Simulation summary

* Br2F4GeRb2 [No. 139], biaxially strained by +1.5% in the (100) plane: MVS computed VBM–CBM gap 5.08 eV
* P4RuSi4 [No. 1]: HSE06 computed VBM–CBM gap 2.21 eV; vs experiment: band gap = 1.9 eV (powder, diffuse reflectance)
* body-centered cubic elemental tantalum, +2.25% [110]/[001] shear strain: HSE12s computed VBM–CBM gap 0.00 eV; vs experiment: unstrained Ta (Im-3m): band gap = 0 eV (a metal, no gap)
* BiCuZn [No. 63]: HSE06 computed VBM–CBM gap 0.00 eV
* MgIn4GaO8 [R3m]: HSE06 computed VBM–CBM gap 0.00 eV
* SrCuGa [P63/mmc]: HSE03 computed VBM–CBM gap 0.00 eV
* Al2Te5 [No. 36], biaxially strained by +2% in the (001) plane: mBEEF computed VBM–CBM gap 1.30 eV
* C4FeO4 [No. 72]: HSE06 computed VBM–CBM gap 3.20 eV
* layered LiCoO2 [R-3m], +3.6% uniaxial strain along [1-100]: PBEsol+U computed VBM–CBM gap 2.65 eV
* Ga2STe [No. 160], P = 1 GPa: MN12-SX computed VBM–CBM gap 1.33 eV
* AsIn4P3 [No. 156]: r2SCAN computed VBM–CBM gap 0.74 eV
* CuIr [No. 141]: HSE06 computed VBM–CBM gap 0.00 eV
* strontium lutetium oxide (SrLu2O4) [No. 227], fixed CaLu2O4 cell: DD-RSH-CAM computed VBM–CBM gap 6.79 eV
* CaCuGaPd [No. 160]: N12-SX computed VBM–CBM gap 0.00 eV
* GeMoO4 [No. 109]: HSE06 (remark: doubtful) computed VBM–CBM gap 0.54 eV
* barium triselenide (BaSe3) [No. 113]: ωB97X computed VBM–CBM gap 6.64 eV; vs experiment: band gap = 1.6 eV (powder, optical absorption edge)